DFT results

indium scandium aluminum nitride InScAlN3 (Cm) by PET-OMat-S+D3(BJ) (machine-learned potential) => Debye temperature derived from elastic moduli 513.0 K
Sb2SeTe2 (R3m), sheet, 2 layers by PBE+D3(BJ) => calculated min. direct gap 0.395 eV; vs measured: bulk Sb2SeTe2 (R-3m): band gap = 0.34 eV (296 K, optical transmission)
SnSi2Ge3(010) surface (Cm), H-terminated 8.1 Å slab by GGA-PBEsol => ionization potential (IP) 4.53 eV
CdZnTe2 (P-4m2), neutral Zn vacancy, 32-atom cell by GGA-PBEsol => mean outward relaxation of the nearest neighbours around the defect -0.189 Å, largest atomic shift in the host crystal 0.195 Å
SnGe3S2Se6, atomically thin sheet by HSE (remark: doubtful) => EA 5.43 eV
MnFeP2S6 (C2), atomically thin sheet, thickness 1 layer by DFT-LDA => net magnetic moment μ 0.80 Bohr magnetons per atom
intermetallic LiMg2Ga (Fm-3m), neutral Li vacancy defect (v_Li), supercell of 32 atoms by DFT-LDA => mean outward relaxation of the nearest neighbours around the defect -0.103 Å, largest atomic shift in the host crystal 0.103 Å
MoRuNi (C2/m), (001) surface, 6.0 Å film by r²SCAN => vacuum work function 4.91 eV
zirconium titanium nitride Zr2Ti3N5 (R-3m) by GGA-PBEsol => cell length a 3.077 Å, length of lattice vector c 37.68 Å
aluminum nitride AlN (F-43m), (110) face, 15.5 Å thick film by GGA-PBEsol => surface energy 2.43 J/m2
Mo2Se3Te (P3m1), Sb incorporated on the Se sublattice (Sb_Se) (site 2 of 3), (0001)-oriented, in-plane biaxial strain of -1.5%, 1 of 27 sites doped by PBE+D3(BJ) => cell length a 3.281 Å, length of lattice vector c 13.00 Å, average distance from the dopant site to its 3 nearest neighbors 2.735 Å, change in cell volume per atom -0.306 %
ZnGeFe4O8 (F-43m) by PW91 (remark: doubtful: it includes the strain energy of another functional's geometry) => heat of formation -1.44 eV/atom